Calculated properties

ordered W0.5Mo0.5N(11-20) surface (space group P-6m2), 8.5 Å thin film; r2SCAN+rVV10; density of states N(E) averaged over approximately EF ± 0.2 eV 0.437 states/eV per atom
SiO2 (space group C2221), (110) surface, 8.8 Å film; DFT (r2SCAN); EA 3.96 eV [experiment: SiO2 (amorphous): electron affinity = 0.9 eV (300 K, approximate)]
β-HgS (space group F-43m), (110) surface, 10.4 Å film; hybrid DFT (HSE06); calculated bandgap energy 1.37 eV [experiment: HgS (F-43m): optical gap = 0.54 eV (film, absorption edge from transmission and reflection)]
PtPdGeSi(1 0 0) surface (space group Pmn21), 7.2 Å thin film; DFT-PBEsol; density of states N(E) averaged over approximately EF ± 0.2 eV 0.443 states/eV per atom
CoRu3 (space group Pm-3m); DFT-PBE; calculated density 11.57 g cm⁻³; mean nearest-neighbor separation 2.639 Å; cell parameter a 3.732 Å; average bond length from Co to its 12 closest atoms 2.639 Å; average bond length from Ru to its 12 closest atoms 2.639 Å
CdZn2S3 (space group I-4m2), substitutional Cl impurity at the S site (Cl_S) (next to 2 Cd and 2 Zn), sublattice concentration 1/15; DFT-PBEsol; energy of substitution 1.19 eV
α-GeTe(11-20) surface, 4.2 Å thin film; hybrid DFT (HSE06); calculated bandgap energy 0.98 eV [experiment: bulk GeTe (R3m): optical gap = 0.8 eV (crystalline, approximate absorption edge, probably Burstein-shifted above the true gap)]
Ga2NP (space group P3m1), (11-20) surface, 3.6 Å film; vdW-DF2 (remark: doubtful: it includes the strain energy of another functional's geometry); specific surface energy 0.32 J m⁻²
CdSn2O3 (space group C2/m), substitutional Cl impurity at the O site (Cl_O) (next to 1 Cd and 3 Sn), sublattice concentration 1/18; r2SCAN+D3(BJ); energy of substitution 2.34 eV
PdNiSi (space group Cm), Ge substituting for Si (next to 4 Ni and 5 Pd), 1 in 9; PET-MAD-S 1.6 (machine-learned potential); energy of substitution 0.81 eV
HfSnSe2Te2 (space group Pm), two-dimensional crystal, thickness 1 layer; rev-vdW-DF2 (remark: doubtful); WF 5.56 eV
HgZnSeTe (space group Pmm2), substitutional As impurity at the Te site (As_Te), sublattice concentration 1/8; DFT (LDA) (remark: doubtful: it includes the strain energy of another functional's geometry); energy of substitution 0.79 eV